Simulation summary

Calculations on trigonal Ga4 S1 Se3 (P3m1) with HSE06@PBE yield a calculated largest gap near EF of 1.635 eV and a calculated gap between the highest occupied and lowest unoccupied levels of 1.635 eV.
Calculations on orthorhombic Si1 Yb1 (001) (Cmcm) (d_slab = 5.8 Å) with PBEsol (remark: doubtful: two programs disagree under PBEsol) yield a surface energy of 1.13 J/m^2.
With PBE, we obtain for cubic La4 N3 P1 (Pm-3m) (remark: doubtful: the cell and its end members may not have kept one structure) an energy relative to the composition-weighted average of LaN and LaP in their Fm-3m forms of 232.4 meV/atom.
With vdW-DF-C09, we obtain for neutral Bi on the In site in tetragonal Bi1 In2 Sb1 (P4mm) (32-atom simulation cell) a density of states N(E) averaged over approximately EF ± 0.4 eV of 0.317 states/eV per atom.
With HSE06@PBE, we obtain for InAlSb2 (P3m1) a calculated lowest direct bandgap of 0.989 eV.
Calculations on a two-dimensional structure of rucklidgeite (PbBi2Te4) (2L) with LAK yield an E_vac − E_VBM of 5.12 eV.
Calculations on monoclinic Co2 Ni1 Si2 V1 (P21/m) with PBEsol yield a density of states N(E) averaged over approximately EF ± 0.4 eV of 0.864 states/eV per atom.
With PBEsol, we obtain for a neutral Ni vacancy in Al3FeCo2Ni2 (I4mm) (32-atom cell) a density of states N(E) averaged over approximately EF ± 0.4 eV of 0.615 states/eV per atom, a near-EF spin polarization of -20.65 %, a total spin magnetic moment of the cell of 18.84 μB and a largest single-site spin moment (m_max) of 2.741 μB.
Calculations on orthorhombic O4 Ti1 V1 (010) (Cmmm) (d_slab = 9.9 Å) with vdW-DF2 yield a net spin moment of 0.17 Bohr magnetons per atom.
With LDA, we obtain for monoclinic As5 Ga1 In4 (Cm) a calculated gap between the highest occupied and lowest unoccupied levels of 0.000 eV.
With HSE03, we obtain for a Cd-on-Au substitution in cubic Au1 Rb1 (Pm-3m) (site fraction 1/16) a largest single-site spin moment (m_max) of 0.014 μB.
Calculations on cubic Fe4 Sb12 Sr1 (Im-3) with r2SCAN yield a largest single-site spin moment (m_max) of 0.857 μB.
With PBEsol+U, we obtain for pseudobrookite MgTi2O5 a calculated lowest direct bandgap of 3.373 eV. As measured, it has a band gap of 3.4 eV (pseudobrookite).
With PBEsol, we obtain for monoclinic Cl3 I2 Na5 (100) (C2/m) (d_slab = 18.4 Å) a calculated lowest direct bandgap of 3.461 eV.
With PBEsol, we obtain for orthorhombic Co1 Pt1 (Pmma) an average volume per atom of 13.0 Å³/atom. Measurements on Co1 Pt1 (P4/mmm) find a volume of 13.34 Å³/atom (diffraction).
Calculations on orthorhombic As2 Ga3 In1 P1 Sb1 (Pmm2) with MACE-MPA-0 (machine-learned potential) yield a formation energy of -0.28 eV/atom.
With PBEsol, we obtain for triclinic As1 B4 N2 P1 (P1) a lattice parameter a of 3.278 Å, a lattice constant b of 5.083 Å and a unit-cell edge length c of 5.507 Å.
With r2SCAN, we obtain for SnAu2Ag4In5 (Cm) a calculated density of 9.807 g/cm3, an average distance from each atom to its closest neighbor of 2.841 Å, a lattice parameter a of 9.340 Å, a lattice constant b of 5.945 Å, a unit-cell edge length c of 9.669 Å and a β angle of the conventional unit cell of 106.7 degrees.
With PBE+D4, we obtain for monoclinic Cs1 Ga2 Rb1 S4 (100) (C2) (d_slab = 7.1 Å) (remark: doubtful: it includes the strain energy of another functional's geometry) a surface energy of 0.20 J/m^2.
Calculations on orthorhombic Al1 As1 In2 P2 (100) (Imm2) (d_slab = 8.3 Å) with HSE06@PBE yield an E_vac − E_VBM of 5.75 eV.
With PBEsol, we obtain for the (11-20) surface of Li2AlGa2As (P3m1) (8.5 Å film) a density of states N(E) averaged over approximately EF ± 0.2 eV of 0.156 states/eV per atom.
Calculations on trigonal Br1 P1 Zn2 (P3m1) with r2SCAN+D3(BJ) yield an average volume per atom of 23.3 Å³/atom.
With PBEsol, we obtain for rhombohedral Se1 Sn5 Te4 (11-20) (R-3m) (d_slab = 4.4 Å) an average distance from each atom to its closest neighbor of 2.874 Å, a slab thickness between the outermost nuclei of 2.271 Å and a closest atom–atom distance of 2.744 Å.
Calculations on N substituting for P (next to 1 Ga and 3 In) in InGaPSb (P3m1) (1 in 8) with PBE+D3 (remark: doubtful: it includes the strain energy of another functional's geometry) yield an energy of substitution of 1.09 eV.